Computed values

Task: estimate the MACE-MPA-0 (machine-learned potential) result for Hf5Cu in P4/mmm.
Answer: lowest q = 0 optical phonon frequency ν_opt (minus sign if imaginary) 52.62 1/cm

Task: estimate the r²SCAN result for aluminium niobate (AlNbO4) in P21212.
Answer: volume per atom 10.2 Å³ per atom

Task: estimate the LDA result for Ag2GeMoN4 in I-4 (on the lattice of Na2GeMoN4).
Answer: computed Eg^dir 1.243 eV

Task: estimate the GGA-PBEsol result for Au5Sn in R32 (at 10 GPa).
Answer: volume per atom 16.9 Å³ per atom
Measurements on Au5Sn (R32) at ambient pressure find a volume of 17.88 Å³/atom (diffraction).